DFT results

formula	symmetry	case	measured	functional	remark	result
trigonal BaSiCO	P3m1	-	-	LDA	-	heat of formation 0.00 eV per atom
monoclinic ordered In0.5Ga1.5O3	Cm	uniaxial strain ∥ [010]: +1.5%	-	PBE	-	atomic volume 12.0 Å3/atom
monoclinic SiGeN2O	P2_1	-	-	PBEsol	-	shortest N nearest-neighbour distance 1.729 Å; maximum distance from N to its first-shell neighbors 1.836 Å
NiAs-type chromium antimonide	P6_3/mmc	magnetic moments reversed on every other (0001) plane	CrSb (hexagonal, P63/mmc): ordered moment 2.7 μB (for Cr, neutron diffraction)	r²SCAN	-	maximum site-projected spin moment 3.399 μ_B; energy relative to the FM-initialized state -74.19 meV per Cr atom
rhombohedral Pt3Fe2	R-3m	ferromagnetic order	-	LDA	doubtful	D(E) averaged from about 0.4 eV below to about 0.4 eV above EF 1.470 states/eV per atom; near-EF spin polarization -7.41 %
orthorhombic Ni4Co2FeMn	Pmm2	+0.75% equibiaxial strain in (001)	-	MACE-MPA-0 (machine-learned potential)	-	strain energy Es 0.821 meV/atom; average in-plane normal stress (+ tensile, − compressive) 1.529 GPa
rhombohedral W2Ta3C5	R-3m	-	-	PET-OMat-S (machine-learned potential)	-	isotropic shear modulus μ (Hill approximation) 165.2 GPa; polycrystalline Young's modulus (Hill) 425.1 GPa; elastic tensor component C11 549.4 GPa; elastic tensor component C12 209.5 GPa; elastic tensor component C13 237.9 GPa; elastic tensor component C33 513.2 GPa
SbTaS4	P3m1	-	-	PBE+D3(BJ)	-	D(E) averaged from about 0.2 eV below to about 0.2 eV above EF 0.544 states/eV per atom
monoclinic cuprous chromite	C2/m	+0.5% equibiaxial strain in (001)	-	PBEsol	doubtful	hole conductivity effective mass (directional harmonic mean) 2.627 m_e
body-centered cubic titanium	-	-	volume 17.68 Å³/atom (298 K, diffraction)	PBEsol	-	atomic volume 16.5 Å3/atom
hafnium disulfide	-	isolated sheet	-	HSE06	-	EA 5.13 eV
monoclinic ordered Sn0.1Si0.9	Cm	-	-	PET-OMat-S (machine-learned potential)	-	isotropic shear modulus μ (Hill approximation) 52.14 GPa; polycrystalline Young's modulus (Hill) 128.1 GPa; Voigt-Reuss-Hill Poisson ratio ν_VRH 0.228; empirical-model Hv 7.874 GPa; isotropic aggregate VP 7.210 km s⁻¹; transverse elastic wave velocity in the polycrystal 4.279 km s⁻¹
K2As2SnS6	P-3	+1.5% uniaxial strain along [11-20]	unstrained K2As2SnS6 (P-3): volume 25.59 Å³/atom (293 K, diffraction)	PET-OMat-S (machine-learned potential)	-	atomic volume 27.0 Å3/atom
NiAs2S6	P-31m	-	-	PBE	-	heat of formation 0.22 eV per atom
tetragonal CuCsRbBr4	I-4m2	-	-	r²SCAN	-	atomic volume 39.2 Å3/atom
trigonal SnZrSe4	P-3m1	+1.2% equibiaxial strain in (0001)	-	PBE+D3(BJ)	-	a-axis lattice constant 3.828 Å; cell parameter along the c axis 23.90 Å; calculated density 5.757 g/cm^3; mean NN distance 2.712 Å; shortest Se nearest-neighbour distance 2.700 Å; maximum distance from Se to its first-shell neighbors 2.725 Å